Calculated properties

formula & symmetry & case & theory & remark & result & lab value \\
\hline
V & Im-3m & +1% biaxial strain in the (111) plane & MEAM (force field) & - & energy relative to the unstrained structure 1.695 meV/atom; direction-averaged in-plane stress σ$_{ip}$ (positive for tension) 1.936 GPa & - \\
Pb$_3$Se$_4$ & C2/m, no. 12 & - & HSE06 & - & computed E$_{gap}$ 0.0 eV & - \\
V7Mn & I4/mmm & - & LDA & - & DOS near E$_F$ (about ±0.2 eV) 1.403 states/eV per atom & - \\
CoNi$_5$ & P4/mmm, no. 123 & under biaxial strain of +0.5% in the (001) plane & PBEsol & - & strain perpendicular to the (001) plane -0.552 % & - \\
1T-NbTe$_2$ & - & -0.8% [11$\bar{2}$0] uniaxial strain & PBEsol+D3(BJ)-ATM & - & mean atomic volume 24 Å3/atom & unstrained NbTe2 (C2/m): volume 26.20 Å³/atom (diffraction) \\
Y$_2$FeAl$_4$Ge$_2$ & I4/mmm, no. 139 & - & SevenNet-0 (machine-learned potential) & - & K$_0$ 87 GPa & - \\
TaMnAl$_2$ & P4/mmm, no. 123 & - & HSEsol & doubtful: it relaxed to a cell whose proportions differ from the given one's by over 8%; without LO-TO splitting & maximum zone-center phonon frequency (no LO-TO splitting) 292 cm⁻¹ & - \\
L1₁-ordered PtCu & - & -1% [11$\bar{2}$0] uniaxial strain & r2SCAN+rVV10 & - & DOS near E$_F$ (about ±0.2 eV) 0.388 states/eV per atom; average band velocity magnitude at E$_F$ 8.086 10⁵ m/s & - \\
ScBi & R$\bar{3}$m, no. 166 & in the unit cell of AmBi & r2SCAN & - & DOS near E$_F$ (about ±0.4 eV) 0.224 states/eV per atom & - \\
Mo$_3$Fe & Pm$\bar{3}$n, no. 223 & - & PBEsol & - & mean atomic volume 14 Å3/atom & - \\
Pt2Cu3Al5 & P4/mmm & +3.6% uniaxial strain along [110] & HSE06 & - & DOS near E$_F$ (about ±0.2 eV) 0.208 states/eV per atom & - \\
Cs$_3$Au$_2$I & P4/mmm, no. 123 & - & vdW-DF2 & - & lowest optical-branch frequency at the BZ center (negative for an imaginary mode) 25.82 cm⁻¹ & - \\
TaVAu$_4$Ni$_2$ & C222, no. 21 & - & PET-OMat-S (machine-learned potential) & - & K$_0$ 170 GPa & - \\
Y$_3$Ni$_2$Ag$_3$ & P$\bar{6}$2m, no. 189 & - & PET-OMAD-S (machine-learned potential) & - & mean atomic volume 20 Å3/atom & - \\
Sc$_8$Fe$_3$RuPd$_4$ & I4/mmm, no. 139 & pressure: 3 GPa & TM & - & DOS near E$_F$ (about ±0.4 eV) 0.382 states/eV per atom & - \\
AlMo$_5$ & Cmmm, no. 65 & - & PBEsol & - & DOS near E$_F$ (about ±0.2 eV) 0.800 states/eV per atom & - \\
Ti$_2$PtSiGe & I4/m, no. 87 & - & N12 & - & mean atomic volume 15 Å3/atom & - \\
CoBiO3 & Pm-3m & - & LDA (VWN) & - & computed E$_{gap}$ 0.0 eV & CoBiO3 (tetragonal perovskite, P4mm): band gap 1.7 eV (powder, soft X-ray emission and absorption) \\
rokühnite (H$_4$FeO$_2$Cl$_2$) & - & +1.5% [001] uniaxial strain & B3LYP & - & largest on-site spin moment 3.640 μB & - \\
MgLaNi$_2$Ga$_2$ & P$\bar{3}$m1, no. 164 & under biaxial strain of +2.4% in the (0001) plane & LDA & - & mean atomic volume 18 Å3/atom & - \\
Sr4PBiS & I4mm & - & vdW-DF-cx & - & mean atomic volume 34 Å3/atom & - \\
CoCu$_2$ & P2$_1$/m, no. 11 & - & SevenNet-l3i5 (machine-learned potential) & not the ground state & modulus of rigidity (Hill average) 59.83 GPa; E$_{VRH}$ 163.3 GPa; maximum zone-centre vibrational frequency of the computational cell 271.5 cm⁻¹; Poisson's ratio (Hill) 0.364; longitudinal sound velocity v$_l$ (polycrystalline) 5.581 km/s; transverse acoustic velocity v$_T$ in polycrystalline form 2.578 km/s & - \\
ZrGeO4 & P4/nbm & - & rev-vdW-DF2 & - & average electron effective mass 1.04 m_e & - \\
Ru$_5$Ni$_3$ & Cmmm, no. 65 & - & PBEsol & - & formation energy per atom 0.2 eV/atom & - \\
La$_4$CoBiSb & Amm2, no. 38 & +1.5% [100] uniaxial strain & PBEsol+DMFT & - & maximum dynamically screened moment of a d shell in the paramagnetic state 0.085 μB; max. d-shell μ$_{inst}$ 1.388 μB; QP mass enhancement 1.035 & - \\
MoOBrCl3 & P1 & - & HSE06 & - & computed E$_{gap}$ 1.7 eV & - \\
Cs$_2$SrClI$_3$ & Immm, no. 71 & - & BEEF-vdW & - & average electron effective mass 0.38 m_e & - \\
AtIBr$_2$ & Cmc2$_1$, no. 36 & - & r2SCAN+D3(BJ) & - & mean atomic volume 40 Å3/atom & - \\
Rh$_3$Ni$_3$Ru$_2$Al$_8$ & P4/mmm, no. 123 & under biaxial strain of +0.5% in the (001) plane & SevenNet-0 (machine-learned potential) & - & mean atomic volume 13 Å3/atom & - \\
BaMgAl$_3$ & I$\bar{4}$m2, no. 119 & - & HISS & without LO-TO splitting & maximum zone-center phonon frequency (no LO-TO splitting) 323 cm⁻¹ & - \\
Mg$_3$Zn$_2$CdSe$_3$Te$_3$ & Cm, no. 8 & - & PET-MAD-S 1.6 (machine-learned potential) & - & mean atomic volume 29 Å3/atom & - \\
C$_5$N$_4$ & R3c, no. 161 & pressure: 3 GPa & HSE06+BSE & - & binding energy of the lowest zero-momentum exciton 2.030 eV; energy of the lowest optically active exciton 5.859 eV; refractive index at λ = 589 nm from the Bethe–Salpeter equation 1.759 & - \\